Computed values

| Compound | Symmetry | System | Method | Remark | Result | experiment |
|---|---|---|---|---|---|---|
| sodium pyrosulphate | P-1 | - | TPSSh | - | calculated widest band gap in the vicinity of the Fermi level 6.839 eV; calculated electronic gap between occupied and empty levels 6.839 eV | - |
| Mo2VSe5Te | - | sheet | HSEsol | - | calculated widest band gap in the vicinity of the Fermi level 0.640 eV; calculated electronic gap between occupied and empty levels 0.640 eV; maximum atom-resolved spin moment 1.224 μ_B | - |
| Mg3ZnO4 | C2/c | Cu replacing Zn (Cu_{Zn}), 1 in 4 | HSE06 | doubtful | calculated widest band gap in the vicinity of the Fermi level 2.978 eV | - |
| chalcopyrite zinc germanium diphosphide | - | Se replacing P (Se_{P}), 1 in 16 | HSE06 | - | calculated widest band gap in the vicinity of the Fermi level 1.296 eV; calculated electronic gap between occupied and empty levels 0.000 eV | undoped ZnGeP2 (I-42d): band gap = 2.0 eV (single crystal, absorption edge and electroreflectance) |
| AgInPtO4 | Imma | Ga substituting for In, 1 in 4 | HSE12 | - | calculated widest band gap in the vicinity of the Fermi level 2.543 eV; calculated electronic gap between occupied and empty levels 2.543 eV | - |
| In8PAs7 | Cm | - | r2SCAN+D3(BJ)-ATM | - | calculated widest band gap in the vicinity of the Fermi level 0.228 eV; calculated electronic gap between occupied and empty levels 0.228 eV | - |
| MnGeO3 | C2/c | Ga substituting for Ge, 1 in 8 | HSE06 | not the ground state | calculated widest band gap in the vicinity of the Fermi level 1.082 eV; calculated electronic gap between occupied and empty levels 0.765 eV; net spin magnetic moment per cell 39 μ_B; maximum atom-resolved spin moment 4.409 μ_B | - |
| beta-NaFeO2-type magnesium tin nitride | - | - | HSE06 | - | calculated widest band gap in the vicinity of the Fermi level 2.279 eV; calculated electronic gap between occupied and empty levels 2.279 eV | MgSnN2 (alloy, Fm-3m): band gap = 2.3 eV |